When CsAuSe (space group Cmcm) (+3.6% uniaxial strain along [100]) is calculated with PBE, the calculated smallest valence-to-conduction band gap at the same k-point is 1.855 eV.
We ran PBEsol on Ga3SbAs2 (space group I-4m2) (remark: without LO-TO splitting) and found that its maximum zone-center phonon frequency (no LO-TO splitting) is 248 1/cm.
When AgAu$_4$In (space group R3) is calculated with PBEsol, the N(E) within ~0.2 eV of E$_F$ is 0.303 states/eV per atom.
When cubic cadmium sulphide (space group F$\bar{4}$3m) is calculated with Stillinger-Weber (force field), the incompressibility is 61 GPa. Experiment gives CdS (P63mc) a bulk modulus of 59 GPa.
We ran r2SCAN on face-centered cubic silver and found that its mean magnitude of the group velocity on the Fermi surface is 14.65 10⁵ m/s.
When Li2PNO2 (space group Cmc21) (+3% biaxial strain in the (010) plane) is calculated with PBEsol (remark: without LO-TO splitting), the maximum zone-center phonon frequency (no LO-TO splitting) is 1060 1/cm.
When Sn4C3Ge (space group P3m1) is calculated with rev-vdW-DF2, the volume per atom is 19 Å^3/atom.
When HfPtSe$_3$Te (space group P3m1) (+1% biaxial strain parallel to (0001)) is calculated with optB88-vdW, the volume per atom is 26 Å^3/atom.
We ran PET-OMat-S (machine-learned potential) on Ga$_2$InP$_3$ (space group P3m1) and found that its volume per atom is 23 Å^3/atom.
When BeGa$_2$O$_4$ (space group P2$_1$/m) (+2.4% biaxial strain parallel to (001)) is calculated with GFN1-xTB (tight binding), the wavenumber of the lowest-lying optical phonon at the Brillouin zone centre (negative if imaginary) is 80.25 1/cm.
We ran LAK on a sheet of C (+2% uniaxial strain in its plane, at right angles to a shortest lattice vector) (remark: without LO-TO splitting) and found that its maximum zone-center phonon frequency (no LO-TO splitting) is 1569 1/cm.
When LaN3O6 (space group R3m) (-2.4% biaxial strain in the (0001) plane) is calculated with PBEsol, the cell length a is 10.07 angstrom, the lattice parameter c is 4.366 angstrom, the density is 3.599 g/cm3, the average nearest-neighbor distance ⟨d$_{NN}$⟩ is 1.379 angstrom, the smallest first-neighbour distance of oxygen is 1.252 angstrom and the largest O–ligand distance in the first coordination shell is 1.261 angstrom.
We ran PET-OMAD-S (machine-learned potential) on RbMoRuAs2 (space group I-4m2) (+2.4% uniaxial strain along [110]) and found that its volume per atom is 23 Å^3/atom.
We ran PBEsol on Sc2AlP3 (space group P-6m2) and found that its N(E) within ~0.2 eV of E$_F$ is 0.189 states/eV per atom.
We ran PBEsol on ordered Sn$_{0.5}$Ge$_{0.5}$O$_2$ (space group Cmmm) (-2% biaxial strain parallel to (001)) (remark: without LO-TO splitting) and found that its maximum zone-center phonon frequency (no LO-TO splitting) is 811 1/cm.
When chalcopyrite silver thiogallate (space group I$\bar{4}$2d) is calculated with HSE06@PBE, the calculated band-gap energy is 2.2 eV. As measured, it has a band gap of 2.73 eV.